DFT results

formula & space group & theory & calculated E$_{g}$ [eV] & experiment \\
\hline
SiCH3 & P-3 & hybrid DFT (HSE06) & 2.26 & - \\
CsInSb4 & Pnma & hybrid DFT (HSE06) & 0.78 & - \\
HfSrO$_{3}$ & Pnma & hybrid DFT (HSE06) & 5.85 & HfSrO3 (Pnma): band gap 6.1 eV (film, spectroscopic ellipsometry) \\
Y2Hf3O9 & P-1 & hybrid DFT (HSE06) & 5.79 & - \\
ZrAg$_{3}$TeI$_{5}$ & Cm & hybrid DFT (HSE06) & 1.99 & - \\
BeZnS$_{2}$ & Pmn2$_{1}$ & DFT (r2SCAN) & 3.30 & - \\
In$_{5}$Te$_{4}$Br & I4/mmm & DFT (r2SCAN) & 0.00 & - \\
ZrSeS$_{2}$ & P2$_{1}$/m & DD-r2SCANH with spin-orbit coupling & 1.80 & - \\
Sc17CO6N10 & C2/m & DFT (r2SCAN) & 0.00 & - \\
Si$_{16}$BC$_{14}$N & P$\bar{4}$2m & hybrid DFT (HSE06) & 1.90 & - \\
Al$_{2}$TaHf$_{3}$C$_{2}$ & P3m1 & DFT (r2SCAN) & 0.00 & - \\
MoWO$_{2}$S$_{2}$ & Pmc2$_{1}$ & hybrid DFT (HSE06) & 1.58 & - \\
Mo$_{2}$BaK$_{2}$O$_{8}$ & R3m & hybrid DFT (HSE06) & 5.79 & - \\
YbMo6S8 & R-3 & DFT (r2SCAN) & 0.00 & - \\
GeBrF & Pna2$_{1}$ & DD-r2SCANH with spin-orbit coupling & 5.63 & - \\
Ga$_{2}$O$_{3}$ & Ia$\bar{3}$ & DFT (r2SCAN) & 3.25 & Ga2O3 (C2/m): band gap 4.9 eV (direct) \\
ZrC$_{2}$N$_{4}$ & Pbcn & r2SCAN+rVV10 & 2.95 & - \\
In$_{2}$Pb$_{2}$S$_{5}$ & C2/m & hybrid DFT (HSE06) & 1.61 & - \\
Tc$_{2}$CdO$_{8}$ & P$\bar{3}$m1 & hybrid DFT (HSE06) & 4.62 & - \\
akimotoite (MgSiO3) & R-3 & DD-r2SCANH & 10.26 & MgSiO3 (enstatite, Pbca): band gap 8.8 eV (300 K, normal-incidence specular reflectance) \\
SnIn$_{5}$Sb$_{3}$Te & P1 & hybrid DFT (HSE06) & 0.31 & - \\
AlCuGe$_{2}$As$_{4}$ & I$\bar{4}$ & hybrid DFT (HSE06) & 0.93 & - \\
BaB$_{4}$O$_{7}$ & Pmn2$_{1}$ & hybrid DFT (HSE06) & 8.73 & - \\
CaBeB2O5 & C2 & DFT (r2SCAN) & 6.01 & - \\